Simulation summary

crystal & symmetry & system & method & result & experimental value \\
\hline
strontium titanium oxide SrTiO$_{3}$ & R3m & Fe-on-Ti substitution, substituted fraction x = 1/7 & DFT (PBE) & lattice parameter a 5.562 angstrom; c lattice constant 6.843 angstrom; average of the 6 shortest interatomic distances from the doping site 1.956 angstrom; lattice volume change on a per-atom basis -0.696 % & - \\
AlBP$_{2}$ & - & Zn-on-Al substitution in a sheet, substituted fraction x = 1/8 & DFT (PBEsol) & lattice parameter a 3.428 angstrom; cell parameter along the b axis 6.375 angstrom; thickness between the outermost atoms 0.000 angstrom; average of the 3 shortest interatomic distances from the doping site 2.214 angstrom; areal strain based on area per atom -0.791 % & - \\
strontium aluminum silicide SrAl$_{2}$Si$_{2}$ & P-3m1 & - & DFT (PBEsol) & lattice parameter a 4.178 angstrom; c lattice constant 7.329 angstrom; density 2.965 g/cc; nearest-neighbor distance averaged over all atoms 2.644 angstrom; minimum interatomic distance 2.521 angstrom & a = 4.19, c = 7.429 Å (trigonal CaAl2Si2-type, powder XRD) \\
ordered AlP$_{0.6}$As$_{0.4}$ & R3m & - & DFT (PBE) & lattice parameter a 3.956 angstrom; c lattice constant 48.46 angstrom; density 2.865 g/cc; nearest-neighbor distance averaged over all atoms 2.402 angstrom; minimum interatomic distance 2.385 angstrom & - \\
ordered Ge$_{0.7}$Si$_{0.3}$ & Cm & As-on-Ge substitution (site 4 of 7), substituted fraction x = 1/21 & DFT (PBE) & lattice parameter a 7.003 angstrom; cell parameter along the b axis 4.030 angstrom; c lattice constant 16.46 angstrom; average of the 4 shortest interatomic distances from the doping site 2.508 angstrom; lattice volume change on a per-atom basis 0.962 % & - \\
D019 Mg$_{0.75}$Cd$_{0.25}$ & - & - & DFT (PBE) & lattice parameter a 6.299 angstrom; c lattice constant 5.097 angstrom; density 3.514 g/cc; nearest-neighbor distance averaged over all atoms 3.125 angstrom; minimum interatomic distance 3.125 angstrom & a = 6.273, c = 5.08 Å (hexagonal) \\
ordered GaTe$_{0.25}$Se$_{0.75}$ & P3m1 & - & r²SCAN+D3(BJ) & lattice parameter a 3.839 angstrom; c lattice constant 16.32 angstrom & - \\
ordered W$_{0.75}$Mo$_{0.25}$SSe & P-6m2 & P-on-Se substitution (site 1 of 2), 8.33% P-doped & PBE+D3(BJ) & lattice parameter a 3.212 angstrom; c lattice constant 24.67 angstrom; average of the 3 shortest interatomic distances from the doping site 2.411 angstrom; lattice volume change on a per-atom basis -0.730 % & - \\
Sn$_{2}$PtS$_{5}$Se & P3m1 & Rh-on-Pt substitution, substituted fraction x = 1/4 & rev-vdW-DF2 & lattice parameter a 3.684 angstrom; c lattice constant 16.45 angstrom; average of the 6 shortest interatomic distances from the doping site 2.398 angstrom; lattice volume change on a per-atom basis -1.811 % & - \\
ordered Mg$_{0.75}$Cd$_{0.25}$S & R3m & with -1.5% equibiaxial strain applied parallel to (111) & DFT (PBEsol) & lattice parameter a 7.929 angstrom; c lattice constant 9.990 angstrom & - \\
CdGeO$_{3}$ ilmenite & R-3 & Sb-on-Cd substitution, 12.5% Sb-doped & DFT (r2SCAN) & lattice parameter a 5.132 angstrom; c lattice constant 15.48 angstrom; average of the 6 shortest interatomic distances from the doping site 2.400 angstrom; lattice volume change on a per-atom basis 3.067 % & - \\
zincblende AlN & - & Cd-on-Al substitution, substituted fraction x = 1/27 & DFT (PBE) & lattice parameter a 4.428 angstrom; average of the 4 shortest interatomic distances from the doping site 2.164 angstrom; lattice volume change on a per-atom basis 1.699 % & - \\